DFT results

triclinic C17H22B10 [P-1], at 1 GPa | DD-RSH-CAM | theoretical band gap 3.54 eV
monoclinic BrI2NbO [C2/m], +0.5% biaxial strain in the (010) plane | r2SCAN+D3(BJ) | mean electron mass 2.14 m_e
monoclinic MnNi2 [P21/m], +3% uniaxial strain along [100] | DFT-PBEsol | longest distance from Ni to its first shell of neighbours 2.555 Å | mean transverse strain -0.808 %
downeyite (O2Se), +6.75% shear strain between [110] and [001] | r2SCAN+D3(BJ) | onset of strong absorption (10 per μm) 4.406 eV | reflectance at 589 nm 13.31 % | refractive index at 589 nm 2.149 | extinction coefficient at 589 nm 0.000 | refractive index at 193 nm 1.945 | extinction coefficient at 193 nm 1.264; vs observed: unstrained O2Se (P42/mbc): refractive index 1.76 (at 589 nm)
orthorhombic BCuTa [Cmcm], at 8 GPa | hybrid DFT (HSE06) | volume 11.1 Å³/atom
C8H12 [C2/c] | rVV10 | volume 7.9 Å³/atom; vs observed: volume 8.51 Å³/atom (103 K, diffraction)
cubic Xe [Fm-3m] | N12-SX | theoretical band gap 7.24 eV; vs observed: Xe (solid, Fm-3m): band gap 9.33 eV
trigonal CaMnNa2O8P2 [P-3m1] | SevenNet-l3i5 (machine-learned potential) (remark: without LO-TO splitting) | top optical phonon 1108 cm-1